formula	symmetry	case	functional	remark	result	measured
wurtzite BAs	P63mc	+1% biaxial strain in the (10-10) plane	BEEF-vdW	-	strain-induced change in total energy 2.897 meV/atom; mean in-plane stress (negative in compression) 3.296 GPa	-
A15 vanadium-gallium	-	in the V₃Al lattice	HSE06	doubtful	magnetic moment per atom 0.5 μB per atom	-
WRh	Pmma, orthorhombic	-	PBEsol	-	Poisson's ratio (Voigt–Reuss–Hill average) 0.282; polycrystalline longitudinal sound velocity 5.709 km/s; shear sound speed (polycrystalline) 3.144 km/s; Debye temperature from elastic wave velocities 428.5 K	-
Mg₃S₂Se	R3m, rhombohedral	-	r²SCAN	-	crystallographic density Dx 2.507 g/cc; mean NN distance 2.470 Å; length of lattice vector a 4.082 Å; unit cell dimension c 29.75 Å; average Mg-site bond length (4 nearest neighbors) 2.494 Å	-
SrMg₂Si₂	I4/mmm, tetragonal	-	MS2	-	calculated band-gap energy 0.0 eV	-
RuRhPt4Al6	I4/mmm	-	SCAN	-	volume per atom 14 Å³/atom	-
Hf2Zr2TiCrN6	C2	-	PBEsol	not the ground state	bulk modulus B0 268 GPa	-
Li₂ReBr₅Cl	P1, triclinic	-	HSE06	not the ground state	magnetic moment per atom 0.3 μB per atom	-
KHgBiBr₃Cl₃	P1, triclinic	-	MACE-MPA-0 (machine-learned potential)	-	lowest zone-center optical phonon frequency (negative if imaginary) 20.07 cm⁻¹	-
ZrHf₂SSe₅	P3m1, trigonal	-	r2SCAN+D3(BJ)	-	hole effective mass (harmonic mean over directions) 0.288 m_e	-
Bi2Se3	P21/m	-1.5% biaxial strain in the (100) plane	r2SCANh+SOC	-	calculated smallest valence-to-conduction band gap at the same k-point 1.090 eV; strain-induced change in total energy 2.666 meV/atom; mean in-plane stress (negative in compression) -0.895 GPa	unstrained Bi2Se3 (quintuple-layer structure, R-3m): band gap 0.3 eV (ARPES)
Zr₃CoAu₅Al₃	Imm2, orthorhombic	-	EAM (force field)	doubtful: it relaxed to a cell whose proportions differ from the given one's by over 8%	lowest zone-center optical phonon frequency (negative if imaginary) 32.46 cm⁻¹	-
La₃Bi₆SbAs₂	C2/m, monoclinic	-	PBEsol	-	N(E) within ~0.4 eV of EF 0.546 states/eV per atom; maximum zone-centre phonon frequency ω_max of the modelled cell 137.3 cm⁻¹; enthalpy of mixing ΔH_mix from the P4/mmm end members LaBi₂Sb and LaBi₂As 2.209 meV/atom	-
Co₂PtNiAl₂	P4mm, tetragonal	-	BEEF-vdW	-	magnetic moment per atom 0.2 μB per atom	-
LiH₂N	P4̄2₁m, tetragonal	-	r2SCAN+D3(BJ)	-	length of lattice vector a 3.547 Å; crystallographic density Dx 1.341 g/cc; mean NN distance 1.282 Å	LiH2N (tetragonal, I-4): density 1.18 g/cm³
VGaO2	R-3m	-	r2SCAN+D3(BJ)	doubtful: the cells may be in different spin or electronic states, so their differences needn't come from the stated change	N(E) within ~0.2 eV of EF 0.617 states/eV per atom; average Fermi velocity 2.869 10⁵ m/s	-